DFT results

r²SCAN gives Zn2SnSiO6 (space group R3) (+3% biaxial strain in the (11-20) plane) a conduction-band effective mass of 0.26 m_0.
MACE-MPA-0 (machine-learned potential) gives B1 MgS a shear modulus (VRH average) of 49.29 GPa, a Young's modulus (Voigt–Reuss–Hill average) of 121.2 GPa, a C11 of 131.4 GPa, a C12 of 46.27 GPa and a C44 of 54.34 GPa.
Measurements on unstrained PbF2 (cubic, Fm-3m) find a static permittivity of 29.3. PBEsol predicts that β-PbF2 (-1.5% equibiaxial strain in (111)) has a static dielectric constant of 26.5.
In experiments on AlTaO4 (C2/m), the volume is 11.73 Å³/atom (diffraction). PBE gives AlTaO4 (space group P-4m2) an average volume per atom of 10.1 A^3/atom.
PBEsol predicts that Pb2SrHfO6 (space group Fm-3m) has a formation energy of -1.69 eV per atom.
LAK gives TaTi2NiSi4 (space group Pm) (remark: doubtful: the average over energy may be far from the value at the Fermi level itself, and can even change the other way) a density of electronic states g(E) within roughly 0.2 eV on either side of the Fermi level of 0.453 states/eV per atom.
r2SCAN+rVV10 gives NiP2GeSe6 (space group C2) a net magnetization of 0.20 μ_B/atom.
PET-OMat-S (machine-learned potential) predicts that TlInAsCl (space group Fmmm) has a compression modulus of 21 GPa.
GW (G₀W₀@PBE) predicts that AlBN2 (space group P3m1) has a computed bandgap of 5.56 eV.
HSE06 predicts that ordered Hf0.5Zr0.5O2 (space group Pc) has a computed bandgap of 5.63 eV.
PBE gives PrFe9As4 (space group I4/mcm) a formation energy of -0.19 eV per atom.
LDA predicts that a freestanding sheet of MoSe2 (in-plane uniaxial ε = -2.4%, ⊥ shortest lattice translation) has a strain energy per atom of 6.748 meV per atom and a uniaxial stress (tension positive) of -2.996 N/m.
PBEsol gives Mg2ScPO2 (space group I4/mmm) (remark: without LO-TO splitting) a highest optical phonon frequency at Γ of 568 cm⁻¹.
PET-OMat-S (machine-learned potential) predicts that a sheet of SnS2 (-0.8% uniaxial strain along a shortest lattice vector) has a strain energy per atom of 0.548 meV per atom and a uniaxial stress (tension positive) of -0.547 N/m.
PBE predicts that MgNbPBr (space group Pmm2) (remark: doubtful: it includes the strain energy of another functional's geometry) has a formation energy of -0.09 eV per atom.
HSE06@PBE predicts that ordered AlIn0.5Ga0.5O3 (space group R3) (at 4 GPa) has a computed min. direct gap of 5.259 eV.
PBE gives Ba3TaTi2O9 (space group P4/mmm) (uniaxial strain ∥ [110]: -1.5%) a lattice parameter along the a axis of 4.043 Å, a c of 12.35 Å, a ρ_calc of 6.850 g cm⁻³, a mean NN distance of 2.167 Å, a minimum distance from Ti to its nearest neighbors of 1.978 Å and a maximum distance from Ti to its first-shell neighbors of 2.191 Å.
r²SCAN gives LaTaN2O (space group Fmmm) (uniaxial strain ∥ [010]: -1%) a strain energy per atom of 1.417 meV per atom and a uniaxial stress (tension positive) of -3.284 GPa.
PET-OMat-S (machine-learned potential) predicts that EuBi3 (space group P4/mmm) (+0.75% equibiaxial strain in (001)) has an average volume per atom of 31.8 A^3/atom.
PBEsol gives Ga3AlN4 (space group Pm) (Pm order with 33% unlike pairs) an average volume per atom of 11.1 A^3/atom.
PBE predicts that V2SSe3 (space group P3m1) (-1% biaxial strain in the (0001) plane) has a net magnetization of 0.27 μ_B/atom.
r²SCAN predicts that ordered Sn0.5Ge0.5O2 (space group Pnc2) (remark: doubtful) has a hole effective mass (harmonic mean over directions) of 2.118 m_0.
PBE predicts that β-GaAlO3 ((010) in-plane biaxial strain of +2.4%, no out-of-plane cell relaxation) has a conduction-band effective mass of 0.29 m_0.
PBEsol predicts that a freestanding sheet of SnPtS2Se2 (in-plane uniaxial ε = +2%, ⊥ shortest lattice translation) has a computed bandgap of 0.84 eV.
In the lab, La2O3 (P-3m1) shows a band gap of 6.0 eV (indirect, approximate). GW (G₀W₀@PBE) predicts that A-La2O3 has a computed bandgap of 5.39 eV.
PBE+D3(BJ) predicts that ordered Mo0.75W0.25Se2 (space group Imm2) (+2.4% equibiaxial strain in (010)) has a lattice parameter along the a axis of 3.358 Å, a unit-cell edge length b of 25.24 Å, a c of 5.816 Å, a ρ_calc of 7.435 g cm⁻³, a mean NN distance of 2.545 Å and a minimum distance from Se to its nearest neighbors of 2.543 Å.
LDA predicts that Mo4IrPt3 (space group Pmm2) has an average volume per atom of 14.5 A^3/atom.
PBE gives Ni2AlFe (space group P4/mmm) (uniaxial strain ∥ [001]: -1.5%) a lattice parameter along the a axis of 2.694 Å, a c of 6.478 Å, a ρ_calc of 7.071 g cm⁻³, a mean NN distance of 2.490 Å, a minimum distance from Fe to its nearest neighbors of 2.522 Å and a maximum distance from Fe to its first-shell neighbors of 2.694 Å.
PBEsol predicts that Pd2NiPtGe4 (space group Pm) (-1.6% equibiaxial strain in (001)) has an average volume per atom of 15.1 A^3/atom.
PBE gives cubic perovskite LaAlO3 (+0.8% equibiaxial strain in (001)) a conduction-band effective mass of 0.57 m_0.
Experimentally, AlN (P63mc) has a volume of 10.43 Å³/atom (diffraction). r2SCAN+rVV10 gives B1 AlN an average volume per atom of 8.2 A^3/atom.
LDA gives PtPdNi2Ge4 (space group Pm) (remark: doubtful: it includes the strain energy of another functional's geometry) a formation energy of -0.44 eV per atom.